Formula; Symmetry; System; expt.; Method; Result
wurtzite gallium arsenide; P6_3mc, No. 186; -; a = 3.989, c = 6.564 Å (powder); DFT-PBEsol; "a 3.990 Å; c lattice constant 6.575 Å"
La2O2Se (lanthanum oxyselenide); P-3m1, No. 164; -; a = 4.07, c = 7.124 Å (diffraction); DFT-PBE; "a 4.098 Å; c lattice constant 7.183 Å"
Al4Ni5Cu7; P-43m, No. 215; -; -; DFT-PBE; "ρ 7.324 g/cm^3; mean NN distance 2.482 Å; a 5.768 Å; average distance between Cu and its 8 nearest neighbours 2.500 Å; average distance between Ni and its 8 nearest neighbours 2.494 Å"
W4Nb; Fmmm, No. 69; (010) facet, t_film = 9.0 Å; -; MACE-MPA-0 (machine-learned potential); surface energy γ 3.07 J m⁻²